Calculated properties

Mg3Pd(111) surface (Pm-3m, no. 221), 7.2 Å thick film by LDA => work function 3.72 eV
CdCsLaN2(100) surface (Cmc21, no. 36), 5.6 Å thick film by GGA-PBE => work function 1.38 eV
Ti2GeSi3 (C2), (100) surface, 4.2 Å film by RPBE => work function 3.97 eV
MoSTe, Br substituting for Te in a sheet, 1 in 12 by r²SCAN (remark: doubtful) => work function 4.88 eV
α-O4Sr2V(001) surface (I4/mmm, no. 139), 6.3 Å thick film by GGA-PBEsol => work function 1.77 eV
ZrTi4N5 (I4/m), (001) surface, 6.5 Å film by r²SCAN => work function 2.60 eV
silver indium disulfide (AgInS2) (R-3m, no. 166), (11-20) face, 5.7 Å thick film by GGA-PBE => work function 4.63 eV
HfTiGe2Si2 (F222), (110) surface, 8.6 Å film by GGA-PBE => work function 3.99 eV
wolfram (W) (Pm-3n, no. 223), (001) face, 8.2 Å thick film by GGA-PBEsol => work function 4.41 eV; vs expt.: W (Im-3m): work function = 4.52 eV (single crystal, (001) face, Richardson plot, extrapolated to 0 K, thermionic emission)
MoN2Ta(11-20) surface (P63/mmc, no. 194), 7.3 Å thick film by GGA-PBE => work function 4.02 eV
Mg2Y Laves phase(10-10) surface, 10.4 Å thick film by GGA-PBE => work function 3.39 eV
AsNb2P(010) surface (Cm, no. 8), 6.8 Å thick film by GGA-PBE => work function 4.58 eV
D022 zirconium trialuminide(100) surface, 5.9 Å thick film by GGA-PBE => work function 4.12 eV; vs expt.: ZrAl3 (phase not stated): work function = 3.31 eV (1400 K, approximate)
CuZr2 (C2/m), (110) surface, 6.0 Å film by r2SCAN+D3(BJ)-ATM => work function 3.37 eV
CoRh(11-20) surface (R-3m, no. 166), 5.2 Å thick film by r²SCAN => work function 4.39 eV
carbon (C) (Fmmm, no. 69), two-dimensional structure, 3L by r²SCAN (remark: doubtful) => work function 4.35 eV; vs expt.: C (graphene, P63/mmc): work function = 4.6 eV (monolayer)
fcc copper(111) surface, 12.6 Å thick film by GGA-PBE => work function 4.77 eV; vs expt.: work function = 4.9 eV (fcc, (111) face, STM local work function spectroscopy)
CoFe2Pt(001) surface (Cmcm, no. 63), 6.1 Å thick film by GGA-PBEsol => work function 4.87 eV
elemental iron (Fe), film, in (111) orientation,, slab thickness of about 10 Å by GGA-PBEsol (remark: doubtful) => work function 5.33 eV
Pt2Si2Y(100) surface (P4/nmm, no. 129), 4.2 Å thick film by rev-vdW-DF2 => work function 4.55 eV
Co2PdPt(110) surface (Pmmm, no. 47), 6.5 Å thick film by WC => work function 5.15 eV
CuLaOSb(100) surface (P4/nmm, no. 129), 8.2 Å thick film by GGA-PBE => work function 2.89 eV
C2MnV(11-20) surface (P-6m2, no. 187), 8.0 Å thick film by GGA-PBEsol (remark: doubtful) => work function 4.37 eV
B1 scandium(III) nitride(001) surface, 11.2 Å thick film by GGA-PBEsol => work function 3.58 eV